Calculated properties

We ran PBEsol on hafnium zirconium sulfide (HfZr3S8) (P-43m) and found that its volume is 19.9 Å³ per atom.
We ran PBE on platinum nickel silicide (PtNiSi2) (Pmc2_1) (under 5 GPa pressure) and found that its volume is 13.5 Å³ per atom.
Experiment gives unstrained NiSi (Pnma) a volume of 12.10 Å³/atom (diffraction). We ran PET-OMat-S (machine-learned potential) on nickel monosilicide (NiSi) (Pmmn) (+1.5% strain applied along the [010] axis) and found that its volume is 11.6 Å³ per atom.
We ran PET-MAD-S 1.6 (machine-learned potential) on InGa2Sb3 (Imm2) and found that its volume is 30.8 Å³ per atom.
Experimentally, SiO2 (P42/mnm) has a volume of 7.77 Å³/atom (diffraction). When stishovite (SiO2) (P42/mnm) is calculated with rigid-ion Morse (force field), the volume is 8.4 Å³ per atom.
We ran PBE on lithium manganese telluride (LiMn2Te4) (Fd-3m) (NSP calculation) and found that its volume is 24.0 Å³ per atom.
When mercury zinc gallium phosphide (HgZnGaP2) (P2/m) is calculated with PET-OMat-S (machine-learned potential), the volume is 19.5 Å³ per atom.
We ran PET-MAD-S 1.6 (machine-learned potential) on GeYSbS4 (I-4m2) (under 2 GPa pressure) and found that its volume is 22.7 Å³ per atom.